Task: estimate the r2SCAN+rVV10 result for ordered Ga0.75Al0.25P0.875As0.125 [P3m1].
Answer: CBM effective mass 0.30 m_e

Q: What does GGA-PBE give for Ir3Cu3Al2 [R-3m]?
A: The density of states within about 0.2 eV of the Fermi energy is 0.665 states/eV per atom.

Task: estimate the PET-OMAD-S (machine-learned potential) result for Ta2CN [C2/m].
Answer: formation energy per atom -0.93 eV per atom

Q: What does GGA-PBEsol give for TiNiSi2 [P4/mmm] (+0.75% biaxial strain in the (110) plane)?
A: The density of states within about 0.2 eV of the Fermi energy is 0.485 states/eV per atom, the mean Fermi speed is 4.060 10⁵ m/s, the E_strained − E_unstrained is 1.318 meV per atom and the mean in-plane normal stress in the tension-positive convention is 2.382 GPa.

Task: estimate the SevenNet-0 (machine-learned potential) result for ordered PbS0.5Se0.5Te [C2/m].
Answer: formation energy per atom -0.09 eV per atom

Task: estimate the MACE-MPA-0 (machine-learned potential) result for CuAgCl2 [P-4m2] (P = 1 GPa).
Answer: atomic volume 23.1 A^3/atom

Q: What does optB88-vdW give for WP2 [C2/m] (+3% uniaxial strain along [001])?
A: The calculated band gap is 0.00 eV.
As measured, unstrained WP2 (Cmc21) has a band gap of 0 eV (a metal, no gap).

Q: What does GW (G₀W₀@LDA) give for KMgSb [P4/nmm]?
A: The calculated direct band gap is 2.067 eV.

Task: estimate the GGA-PBEsol result for ordered CdSe0.5Te0.5 [R-3m] (uniaxial strain ε = +1.2% along [0001]).
Answer: atomic volume 24.8 A^3/atom

Q: What does GGA-PBE give for ZrO2 [P42/nmc] (+3.6% biaxial strain in the (001) plane)?
A: The a-axis lattice constant is 3.753 Å, the cell parameter along the c axis is 5.216 Å, the crystal density is 5.570 g cm⁻³, the mean nearest-neighbor separation is 2.114 Å, the shortest Zr–X distance (X in the first shell) is 2.114 Å and the longest Zr bond length in the first coordination shell is 2.114 Å.
Experiment gives unstrained ZrO2 (tetragonal, P42/nmc) a = 5.11 Å (face-centred fluorite-type cell) and a density of 6.1 g/cm³ (high-temperature form).

Task: estimate the GGA-PBEsol result for ordered Na0.5Li0.5VSe2 [P2/m] (uniaxial strain ε = -0.75% along [001]).
Answer: longest V bond length in the first coordination shell 2.602 Å and mean transverse normal strain 0.212 %

Q: What does vdW-DF-C09 give for ordered Sn0.5Ge0.5 [Imm2]?
A: The density of states within about 0.2 eV of the Fermi energy is 0.055 states/eV per atom.

Q: What does GGA-PBE give for monoclinic sodium carbonate (remark: doubtful)?
A: The hole conductivity effective mass (directional harmonic mean) is 3.134 m_e.

Task: estimate the r2SCAN+D3(BJ) result for BiSbTe3 [P3m1] (uniaxial strain ε = +3% along [11-20]).
Answer: mean transverse normal strain -1.045 %

Q: What does PET-OMat-S (machine-learned potential) give for MnNi4Co5 [P3m1] (uniaxial strain ε = +1.5% along [1-100])?
A: The atomic volume is 10.9 A^3/atom.

Task: estimate the GGA-PBE result for TiVO4 [Pc] (uniaxial strain ε = +0.5% along [001]).
Answer: longest V bond length in the first coordination shell 2.043 Å and mean transverse normal strain -0.170 %

Q: What does GGA-PBEsol give for In2AlAs2Sb [Imm2] ((010) in-plane biaxial strain of +2.4%)?
A: The atomic volume is 29.3 A^3/atom.

Q: What does HSE03 give for LaSc2S4I [P4/mmm] (uniaxial strain ε = -3% along [100])?
A: The calculated band gap is 1.34 eV.

Task: estimate the GGA-PBE result for InScAlN3 [P3m1].
Answer: hole conductivity effective mass (directional harmonic mean) 0.588 m_e

Task: estimate the PET-OMat-S (machine-learned potential) result for TaWRu2 [Pmmm].
Answer: atomic volume 15.5 A^3/atom

Q: What does GGA-PBEsol give for TaNbO5 [Pm]?
A: The formation energy per atom is -2.83 eV per atom.

Task: estimate the r²SCAN result for NiAl5 [C2/m].
Answer: atomic volume 14.5 A^3/atom

Task: estimate the PBE+D3(BJ) result for TaW2SnSe3S5 [P3m1] ((0001) in-plane biaxial strain of +0.8%) (remark: doubtful: the result may owe much to the strain of another method's geometry).
Answer: density of states within about 0.4 eV of the Fermi energy 0.323 states/eV per atom

Task: estimate the GGA-PBE result for ordered Sr0.5Ca0.5CuO2 [P4/mmm] ((001) in-plane biaxial strain of -0.5%).
Answer: density of states within about 0.2 eV of the Fermi energy 0.183 states/eV per atom, E_strained − E_unstrained 0.720 meV per atom and mean in-plane normal stress in the tension-positive convention -1.869 GPa

Task: estimate the LDA result for ZrHfSiO6 [P2] (+3% uniaxial strain along [010]) (remark: doubtful).
Answer: hole conductivity effective mass (directional harmonic mean) 2.323 m_e

Task: estimate the GGA-PBEsol result for ordered Cd0.75Zn0.25Se [P3m1] (uniaxial ε_[11-20] = +4.5%, ε⊥ = 0).
Answer: CBM effective mass 0.05 m_e

Task: estimate the r²SCAN result for Nb3WO8 [P2/m] (+2% biaxial (001) strain at constant perpendicular cell length).
Answer: mean nearest-neighbor separation 2.022 Å, shortest Nb–X distance (X in the first shell) 2.024 Å and longest Nb bond length in the first coordination shell 2.115 Å

Q: What does LAK give for In6N2As3Sb [P3m1] (-3% uniaxial strain along [11-20])?
A: The E_strained − E_unstrained is 5.437 meV per atom and the σ (uniaxial, tension positive) is -1.979 GPa.

Q: What does HSEsol give for La2ZrN2S2 [P-6m2]?
A: The calculated band gap is 1.08 eV.

Q: What does PBE0@PBE give for a two-dimensional (2D) nanosheet of WMo2S4TeSe (+1.5% equibiaxial in-plane strain)?
A: The calculated direct band gap is 2.708 eV.

Q: What does GGA-PBE give for NaInBr4 [R-3m]?
A: The atomic volume is 30.5 A^3/atom.
Experimentally, NaInBr4 (P212121) has a volume of 32.80 Å³/atom (diffraction).

Q: What does GGA-PBEsol give for BaGa2SnO6 [R32]?
A: The crystal density is 6.909 g cm⁻³, the mean nearest-neighbor separation is 2.022 Å, the a-axis lattice constant is 5.474 Å, the cell parameter along the c axis is 13.65 Å and the ⟨d⟩ from the Ga site to its 6 NNs is 2.015 Å.